Computed values

1. rhombohedral Mg3Zn2O5 (R-3m), 2 GPa: PET-MAD-S 1.6 (machine-learned potential) volume 9.4 Å³/atom
2. T′-praseodymium cuprate: GGA-PBE length of lattice vector a 3.970 Å, lattice parameter c 11.92 Å, density ρ 7.234 g/cm³, average nearest-neighbor distance 2.189 Å, distance from copper to the closest atom in its first coordination shell 1.985 Å, maximum distance from Cu to its first-shell neighbors 1.985 Å [lab value: a = 3.962, c = 12.236 Å (293 K, neutron powder diffraction)]
3. In2TeS (Ima2), +2% uniaxial strain along [100], other dimensions held: MACE-MPA-0 (machine-learned potential) (remark: doubtful: it relaxed to a cell whose proportions differ from the given one's by over 8%) elastic strain energy 2.119 meV/atom, longitudinal stress in uniaxial tension (+) or compression (−) 1.040 GPa
4. orthorhombic NbPtSi2 (Pmmm): GGA-PBEsol volume 14.4 Å³/atom
5. Na3ClI2 (P-3m1), -1.5% biaxial strain in the (0001) plane: GGA-PBE length of lattice vector a 4.353 Å, lattice parameter c 10.97 Å, density ρ 3.303 g/cm³, average nearest-neighbor distance 3.071 Å, distance from iodine to the closest atom in its first coordination shell 3.192 Å, maximum distance from I to its first-shell neighbors 3.195 Å
6. CuAu-ordered InGaP2, biaxial ε∥ = +3%, (001) plane: PET-OMat-S (machine-learned potential) elastic strain energy 12.82 meV/atom, mean in-plane stress σ∥ (positive = tensile) 2.764 GPa
7. tetragonal NaNbO2S (P4/mmm), 5 GPa: SCAN (remark: doubtful) reciprocal of the direction-averaged inverse hole effective mass 0.467 mₑ
8. CsRbSnCl6 (F-43m): PET-OMat-S (machine-learned potential) VRH shear modulus G 4.68 GPa, Young's modulus (Voigt–Reuss–Hill average) 11.93 GPa, C11 13.74 GPa, C12 6.32 GPa, C44 5.47 GPa, isotropic Poisson ratio (VRH) 0.274
9. rhombohedral Sc3GaN4 (R-3m): GGA-PBE CBM effective mass 0.35 mₑ
10. rhombohedral SiGe (R-3m), biaxial ε∥ = +1%, (10-10) plane: GGA-PBE (remark: doubtful: the gap is so narrow that the bands may be inverted) reciprocal of the direction-averaged inverse hole effective mass 0.069 mₑ
11. RbCuTiN2 (P-4m2), -1.5% uniaxial strain along [100]: r²SCAN volume 16.6 Å³/atom
12. TiO2 (P3121): LDA static dielectric constant 7.8 [lab value: TiO2 (tetragonal): static permittivity 100 (at 1 MHz)]
13. hexagonal CrTi6C4Ge (P-6m2): PET-OMat-S (machine-learned potential) wavenumber of the lowest-lying optical phonon at the Brillouin zone centre (negative if imaginary) 66.83 cm^-1
14. rhombohedral MgZn4Se5 (R3m): PBE+D3 formation energy -0.76 eV per atom
15. Fe13Co3 (P4/mmm), +1.5% biaxial strain in the (001) plane: GGA-PBE magnetic moment per atom 2.37 μB per atom
16. trigonal NaNbO2 (P3m1): optB88-vdW (remark: doubtful: it includes the strain energy of another functional's geometry) formation energy -1.97 eV per atom
17. orthorhombic IrCuF8 (Imm2), uniaxial [100] strain of -0.75%: GGA-PBEsol maximum atom-resolved spin moment 1.228 μB, elastic strain energy 0.369 meV/atom, longitudinal stress in uniaxial tension (+) or compression (−) -0.790 GPa
18. tetragonal BaH2GeO4 (I-42d), 6 GPa: optB88-vdW computed minimum direct band gap 4.505 eV
19. Ruddlesden-Popper Sr2ZrO4 (I4/mmm), at 8 GPa: HSE06@PBE computed minimum direct band gap 5.286 eV
20. orthorhombic manganese selenate (MnSeO4) (Cmcm), spins antiparallel between neighbouring (001) planes: GGA-PBEsol density ρ 4.251 g/cm³, average nearest-neighbor distance 1.740 Å [lab value: MnSeO4 (α, NiSO4 type, Cmcm): density 4.311 g/cm³ (X-ray density)]
21. RbAgO (I4/mmm): GGA-PBEsol density ρ 4.859 g/cm³, average nearest-neighbor distance 2.291 Å, length of lattice vector a 9.952 Å, lattice parameter c 5.778 Å, mean Rb-site bond distance (CN = 4) 2.852 Å [lab value: a = 10.025, c = 5.67 Å (diffraction)]
22. cubic SrTiO3 (Pm-3m), -1.5% uniaxial strain along [111]: GW (G0W0@PBE) computed minimum direct band gap 3.623 eV [lab value: unstrained SrTiO3 (cubic perovskite, Pm-3m): smallest direct gap 3.77 eV (single crystal, 300 K, spectroscopic ellipsometry)]
23. SnSe2O6 (Pa-3), +0.75% uniaxial strain along [001]: HSE06@PBE (remark: doubtful: the step to a band edge, which was taken from another method's bands, may not hold here) computed energy gap 4.67 eV
24. yttrium oxybromide (YOBr), freestanding sheet, with the lattice vectors of SbOBr: HSE computed energy gap 6.10 eV